## Si8Ge7C in F-43m, +1% biaxial strain in the (001) plane
GFN1-xTB (tight binding) results
volume: 21.5 Å³ per atom

## In2GaPAs2 in Cm, +2% biaxial strain in the (001) plane
r²SCAN+D4 results
energy relative to the unstrained cell: 7.106 meV/atom
mean in-plane stress, positive in tension: 2.209 GPa

## CPbSnV in P3m1
PET-OMat-S (machine-learned potential) results
bulk modulus: 63 GPa

## antifluorite beryllium carbide
TPSS results
hole mass (harmonic mean over directions): 0.314 m_e

## antiperovskite FLi3O
HSE06@PBE results
theoretical smallest direct gap: 7.338 eV

## ordered Sn0.25Ge0.25Si0.5Se2 in P3
r²SCAN results
theoretical band gap: 0.15 eV

## Bi4Sb2Te9, nanosheet, +1% biaxial strain in its plane
PBEsol results
theoretical band gap: 0.68 eV

## CN2Ti3 in Immm
PET-OMat-S (machine-learned potential) results
volume: 9.8 Å³ per atom

## Al4Se3S in R3m
PBE+D3(BJ) results
formation energy: -0.71 eV per atom

## Al3AsPSb in P3m1, +1% uniaxial strain along [11-20]
PBE0 results
theoretical band gap: 1.83 eV

## GePbSSe in P4/mmm
LAK results
remark: doubtful: it includes the strain energy of another functional's geometry
formation energy: -0.26 eV per atom

## Ti3VO8 in Immm, +1% uniaxial strain along [010]
revTPSS results
largest spin moment on one atom: 0.902 μB

## Nb2O5 (niobium pentoxide) in Pmmn
CHGNet 0.3.0 (machine-learned potential) results
remark: without LO-TO splitting
highest zone-center phonon: 865 cm⁻¹
expt.: Nb2O5 (H, P2/m): highest zone-centre phonon = 995 cm⁻¹ (298 K)

## GaLaTe3 in P3m1
PBE+D3(BJ) results
formation energy: -0.80 eV per atom

## Sc2O3 (scandium oxide) in R3m
PBE results
density: 3.648 g/cm³
mean distance to the nearest neighbour: 2.067 Å
lattice constant a: 3.421 Å
lattice constant c: 18.59 Å
mean distance from the Sc site to its first shell of neighbours: 2.130 Å
expt.: Sc2O3 (body-centred cubic, Ia-3): density = 3.864 g/cm³

## Ni (nickel)
PBEsol results
density of states within about 0.2 eV of the Fermi level: 1.717 states/eV per atom
mean Fermi velocity: 2.781 10⁵ m/s
spin polarisation near the Fermi level: -79.16 %
largest spin moment on one atom: 0.656 μB
expt.: ordered moment = 0.6 μB (for Ni, reduced to saturation at 0 K)

## AlB3N2P2 in P3m1, +2.4% biaxial strain in the (0001) plane
LDA results
density of states within about 0.2 eV of the Fermi level: 0.189 states/eV per atom

## face-centered cubic tantalum
SCAN results
remark: doubtful: the cell is unstable against strain in DFT
elastic constant C11: 90.57 GPa
elastic constant C12: 253.9 GPa
elastic constant C44: 30.20 GPa

## AgH4InO4 in P2/m
revPBE+D3(BJ) results
remark: doubtful
hole mass (harmonic mean over directions): 2.930 m_e

## Ga6In6S2Se9Te in P31m
PBE+D4 results
theoretical smallest direct gap: 0.555 eV

## AsGa2N in P-4m2
PBEsol results
shear modulus (Hill average): 39.45 GPa
Young's modulus (Hill average): 105.2 GPa
elastic constant C11: 133.2 GPa
elastic constant C12: 104.9 GPa
elastic constant C13: 79.49 GPa
elastic constant C33: 150.0 GPa

## InTe (indium monotelluride), nanosheet, -2% biaxial strain in its plane
PBE results
theoretical band gap: 1.65 eV

## GeSc2Se2Te2 in Imm2
PET-MAD-S 1.6 (machine-learned potential) results
formation energy: -1.13 eV per atom

## SnO2 (tin dioxide) in P3_221
LDA results
volume: 14.3 Å³ per atom
expt.: SnO2 (P42/mnm): volume = 11.97 Å³/atom (diffraction)